Computed values

At the HISS level, a calcium substitutional on potassium (CaK) in TaHfK₂O₆ in Fm3̄m (1 of 8 replaced) shows a density of states within about 0.4 eV of the Fermi energy of 0.328 states/eV per atom.

According to DFT (PBEsol), a neutral Nb-on-Rh antisite in Nb2Mn3Rh in P63/mmc (36-atom cell) has a density of states within about 0.4 eV of the Fermi energy of 1.158 states/eV per atom.

According to MGGAC, SrRhGeSi2 in I4mm has a density of states within about 0.4 eV of the Fermi energy of 0.357 states/eV per atom.

According to DFT (PBEsol), CuAu₂Pd₅ in Pbam has a density of states within about 0.4 eV of the Fermi energy of 1.105 states/eV per atom.

According to HSE12, a neutral sulfur vacancy defect (VS) (site 1 of 3) in ordered SnS₀.₇₅Se₀.₅Te₀.₇₅ in P3m1 (simulation box of 36 atoms) has a density of states within about 0.4 eV of the Fermi energy of 0.110 states/eV per atom.

At the DFT (PBEsol) level, BiNb₂Zr₂Sb in Cmcm shows a density of states within about 0.4 eV of the Fermi energy of 0.558 states/eV per atom, a VRH shear modulus G of 33.79 GPa, a modulus of elasticity (Hill average) of 93.22 GPa, a highest zone-center phonon frequency of the computed cell of 246.8 cm^-1, a mixing enthalpy with respect to I4/mmm ZrNbSb and I4/mmm ZrNbBi of 6.157 meV per atom and a ν (Hill average) of 0.380.

At the vdW-DF-cx level, a chlorine substitutional on phosphorus (ClP) (6-fold site) in Co₆TiP₄ in P6̄m2 (1 of 12 replaced) shows a density of states within about 0.4 eV of the Fermi energy of 0.855 states/eV per atom.

At the r2SCAN+rVV10 level, thortveitite-type Co₂P₂O₇ (remark: doubtful: the run may have ended in a false, metastable or unconverged electronic or spin state) shows a density of states within about 0.4 eV of the Fermi energy of 0.465 states/eV per atom and a spin polarization near the Fermi level of -100 %.

According to DFT-LDA, gamma-TiAl in P4/mmm has a density of states within about 0.4 eV of the Fermi energy of 0.891 states/eV per atom.

Experimentally, Co2B (I4/mcm) has an ordered moment of 0.8 μB (tetragonal CuAl2-type, for Co). According to vdW-DF-cx, Co₂B in I4/mcm has a density of states within about 0.4 eV of the Fermi energy of 1.087 states/eV per atom, a spin polarization near the Fermi level of -47.74 % and a maximum local spin moment of 0.916 Bohr magnetons.

According to OFR2, Ga₄BiTi₇N₄ in Cm (dopants close together) has a density of states within about 0.4 eV of the Fermi energy of 0.463 states/eV per atom.

According to SCAN, BiIn₂SbO₄ in P2/m (remark: doubtful) has a density of states within about 0.4 eV of the Fermi energy of 0.166 states/eV per atom.

At the TM level, Ir₃MoO₈ in R3̄ shows a density of states within about 0.4 eV of the Fermi energy of 0.373 states/eV per atom.

At the r2SCAN+D3(BJ)-ATM level, NbSe₂ in P6₃/mmc shows a density of states within about 0.4 eV of the Fermi energy of 0.605 states/eV per atom.

At the HSEsol level, a palladium substitutional on silver (PdAg) in Cu₆AgPt in P4/mmm (1 of 4 replaced) shows a density of states within about 0.4 eV of the Fermi energy of 0.190 states/eV per atom.

At the DFT-LDA level, Pb substituting for Ru in Ba3ZrRu2O9 in P63/mmc (1 in 4) shows a density of states within about 0.4 eV of the Fermi energy of 0.449 states/eV per atom.